Computed values

B1 ScN; DFT (PBE); a-axis lattice constant 4.506 angstrom; ρ_calc 4.280 g/cm³; mean nearest-neighbour (NN) spacing 2.253 angstrom; shortest N–X distance (X in the first shell) 2.253 angstrom; longest N bond length in the first coordination shell 2.253 angstrom [observed: a = 4.44 Å (diffraction), density 4.21 g/cm³ (B1)]